Simulation summary

crystal; space group; system; method; remark; result; experiment
tetragonal LaTiGe; P4/nmm; using the YTiGe cell parameters; DFT-PBE; -; density of states within about 0.2 eV of the Fermi level 1.118 states/eV per atom; -
trigonal diniobium carbide; P-3m1; 6 GPa; DFT-PBEsol; -; "density of states within about 0.2 eV of the Fermi level 0.482 states/eV per atom; mean Fermi velocity 3.064 10⁵ m/s"; -
tetragonal HfVO4; I-4m2; -; DFT-PBE; -; "density of states within about 0.2 eV of the Fermi level 0.563 states/eV per atom; spin polarisation near the Fermi level 99.51 %; largest spin moment on one atom 1.186 μB"; -
CaZrSn2Si2; Imm2; -; DFT-PBE; -; density of states within about 0.2 eV of the Fermi level 0.534 states/eV per atom; -
orthorhombic Hf2Ti3SiCN3; Imm2; using the Hf2Zr3SiCN3 cell parameters; DFT-PBEsol; -; density of states within about 0.2 eV of the Fermi level 0.382 states/eV per atom; -
monoclinic V2W3C2N3; Pm; -; AM05; -; density of states within about 0.2 eV of the Fermi level 0.197 states/eV per atom; -
bcc tungsten; -; -; LAK; -; "density of states within about 0.2 eV of the Fermi level 0.345 states/eV per atom; mean Fermi velocity 8.519 10⁵ m/s; shear modulus (Hill average) 153.0 GPa; Young's modulus (Hill average) 393.6 GPa; elastic constant C11 540.3 GPa; elastic constant C12 190.4 GPa"; shear modulus = 160.6 GPa (bcc), Young's modulus = 390 GPa (fibre, tensile), C11 = 523.3 GPa (single crystal, 300 K, adiabatic), C12 = 199 GPa (single crystal, 298 K)
Ba2ZrNbO6; Fm-3m; -; DFT-PBE; -; density of states within about 0.2 eV of the Fermi level 0.217 states/eV per atom; -
Co2Ni2SiGe3; Pm; -1% uniaxial strain along [010]; DFT (LDA); -; "density of states within about 0.2 eV of the Fermi level 0.372 states/eV per atom; energy relative to the unstrained cell 0.155 meV/atom; uniaxial stress, positive in tension -0.548 GPa"; -
rhombohedral Ru2N; R-3m; -; WC; -; "density of states within about 0.2 eV of the Fermi level 0.977 states/eV per atom; mean Fermi velocity 4.705 10⁵ m/s"; -
cubic ScAl2; Fd-3m; using the DyAl2 cell parameters; DFT-PBEsol; doubtful; density of states within about 0.2 eV of the Fermi level 0.638 states/eV per atom; -
hexagonal CoCu; P-6m2; biaxially strained by +2.25% in the (10-10) plane, cell otherwise fixed; DFT (LDA); -; "density of states within about 0.2 eV of the Fermi level 1.173 states/eV per atom; mean Fermi velocity 2.795 10⁵ m/s; spin polarisation near the Fermi level -66.91 %; largest spin moment on one atom 1.475 μB; energy relative to the unstrained cell 14.27 meV/atom; mean in-plane stress, positive in tension 9.477 GPa"; -
Cu3Au-type ZrIr3; -; -; RPBE; -; "density of states within about 0.2 eV of the Fermi level 0.723 states/eV per atom; mean Fermi velocity 4.885 10⁵ m/s"; -
TaSnSe4; P2/m; -; r2SCAN+rVV10; -; density of states within about 0.2 eV of the Fermi level 0.394 states/eV per atom; -
rhombohedral CdSiSb2; R3m; using the PbSiSb2 cell parameters; rev-vdW-DF2; -; "density of states within about 0.2 eV of the Fermi level 0.813 states/eV per atom; mean Fermi velocity 3.863 10⁵ m/s"; -
Si5C3Ge2; R3m; -; DFT-PBEsol; doubtful: the k-mesh, or the interpolation on it, may be too coarse; density of states within about 0.2 eV of the Fermi level 0.210 states/eV per atom; -
tetragonal BaHf3O6; P4/mmm; -; PW91; doubtful: the cells may be in different spin or electronic states, so their differences needn't come from the stated change; density of states within about 0.2 eV of the Fermi level 0.499 states/eV per atom; -
rhombohedral TiBiFe2O6; R3; (11-20) biaxial strain, ε = -2%; DFT-PBEsol; -; "density of states within about 0.2 eV of the Fermi level 0.751 states/eV per atom; largest spin moment on one atom 3.501 μB; energy relative to the unstrained cell 5.647 meV/atom; mean in-plane stress, positive in tension -3.926 GPa"; -
Ti2MoN3; Immm; at 8 GPa; DFT (r2SCAN); -; density of states within about 0.2 eV of the Fermi level 0.411 states/eV per atom; -
trigonal PbZrNAs; P3m1; 2 GPa; DFT (r2SCAN); -; "density of states within about 0.2 eV of the Fermi level 0.377 states/eV per atom; mean Fermi velocity 7.597 10⁵ m/s"; -
trigonal NiPt; P-3m1; -; DFT-PBE; -; "density of states within about 0.2 eV of the Fermi level 1.858 states/eV per atom; mean Fermi velocity 2.379 10⁵ m/s; spin polarisation near the Fermi level -72.47 %; largest spin moment on one atom 0.837 μB"; Ni0.5Pt0.5 (alloy, Fm-3m): ordered moment = 0.28 μB (for Ni, magnetic diffuse neutron scattering)
Ba2Sn2Se3Te3; P-6m2; -; DFT (r2SCAN); -; density of states within about 0.2 eV of the Fermi level 0.369 states/eV per atom; -
fct CoPt; -; -; LAK; -; "density of states within about 0.2 eV of the Fermi level 0.786 states/eV per atom; mean Fermi velocity 4.471 10⁵ m/s; spin polarisation near the Fermi level -65.31 %; largest spin moment on one atom 2.288 μB"; ordered moment = 1.7 μB (for Co, on a powder)
tetragonal BaTi2HfO6; P4/mmm; -; DFT-PBEsol; -; density of states within about 0.2 eV of the Fermi level 0.458 states/eV per atom; -